Simulation summary

hydrophilite (calcium chloride) | DFT-PBEsol | computed Eg: 5.39 eV [experiment: band gap = 10.5 eV (single crystal, XPS and quantum yield)]
Cd4SSe2Te (space group No. 123), at 4.5 GPa | OFR2 | average volume per atom: 21.8 A^3/atom
osmium tetroxide (space group No. 15), at 1.5 GPa | r2SCAN+D3(BJ) | average volume per atom: 14.0 A^3/atom [experiment: OsO4 (C2) at ambient pressure: volume = 16.43 Å³/atom (diffraction)]
Au2GeS2Se2Sr (space group No. 18) | DFT-PBEsol | average volume per atom: 24.8 A^3/atom
PdAuSn4 (space group P4/mmm) | HSEsol | D(E) averaged from about 0.2 eV below to about 0.2 eV above EF: 0.313 states/eV per atom
Ni4Ta (space group No. 87) | EAM (force field) | average volume per atom: 11.7 A^3/atom
ordered Ta0.5Nb0.5Rh3 (space group No. 123), -4.5% biaxial strain in the (001) plane | DFT-PBEsol | spectral reflectance at 589 nm: 60.94 % | absorption index k at 589 nm: 3.962 | index of refraction at 193 nm: 0.923 | absorption index k at 193 nm: 2.377
HoSe2Tl (space group No. 166) | r2SCAN+SOC | net magnetization: 0.98 μ_B/atom
AsMnOZn (space group No. 129), spins up-down-up-down | DFT (r2SCAN) | net magnetization: 0.00 μ_B/atom
Al8IrNi2PtW4 (space group No. 42) | LAK (remark: doubtful) | absorption index k at 589 nm: 3.278
Cl4H2Sn2 (space group No. 14), -1% biaxial strain in the (001) plane | r2SCAN+rVV10 | distance from Cl to its farthest first-shell neighbor: 2.356 Å
Co6PtNi (space group C2/m), -2.4% uniaxial strain along [100] | PET-OMat-S (machine-learned potential) | average volume per atom: 11.4 A^3/atom
Hg6TeS5 (space group P31m) | DFT-PBEsol | bulk elastic modulus: 56 GPa
AgP2Zr (space group No. 129) | MS-B86bl | ΔEf: -0.61 eV atom⁻¹
CsCl-type SrTe (space group Pm-3m), at 3 GPa | DFT (r2SCAN) | strong-absorption edge at α = 10 × 10⁴ cm⁻¹: 2.143 eV | spectral reflectance at 589 nm: 28.49 % | index of refraction at 589 nm: 3.225 | absorption index k at 589 nm: 0.434 | index of refraction at 193 nm: 1.697 | absorption index k at 193 nm: 1.910 [experiment: SrTe (Fm-3m) at ambient pressure: refractive index = 2.41 (at 589 nm)]
FeH6LiNa2 (space group No. 164), spins parallel | PBEsol+SOC | highest spin moment of any atom: 1.082 μ_B | maximum absolute site-resolved orbital moment m_orb: 0.259 μ_B
inverse perovskite InLa3N, +4.5% biaxial strain in the (001) plane, other dimensions held | SCAN | D(E) averaged from about 0.2 eV below to about 0.2 eV above EF: 0.462 states/eV per atom | energy relative to the unstrained structure: 50.63 meV per atom | avg. in-plane stress (+ = tension): 6.240 GPa
Mg7MnO8 (space group No. 123), +1% uniaxial strain along [110] | MACE-MPA-0+D3(BJ) (machine-learned potential) | average volume per atom: 9.7 A^3/atom
In5GaP3Sb3 (space group P3m1) | DFT-PBEsol | polycrystalline shear modulus in the Voigt-Reuss-Hill approximation: 24.99 GPa | isotropic Young's modulus in the Voigt–Reuss–Hill (VRH) scheme: 64.82 GPa | elastic stiffness coefficient c11: 90.05 GPa | elastic stiffness coefficient c12: 37.59 GPa | elastic stiffness coefficient c13: 30.12 GPa | elastic stiffness coefficient c33: 104.0 GPa
SbSe2 (space group No. 164) | HSE06+D3(BJ) (remark: doubtful: it includes the strain energy of another functional's geometry) | E − E(C2/m): 84.78 meV per atom
iron distannide (space group No. 70), spins ferromagnetic | DFT (r2SCAN) | computed Eg: 0.00 eV
Al2CoCu2Nb (space group No. 51) | hybrid DFT (HSE06) | D(E) averaged from about 0.4 eV below to about 0.4 eV above EF: 0.379 states/eV per atom
C5TiV4 (space group No. 166), +2% biaxial strain in the (0001) plane | DFT-PBEsol | average volume per atom: 9.2 A^3/atom
Ga2Te5 (space group I4/m), +1% uniaxial strain along [100] | hybrid DFT (HSE06) | computed Eg: 1.64 eV [experiment: Ga2Te5 (I4/m): smallest direct gap = 1.36 eV (film, optical absorption corrected for scattering)]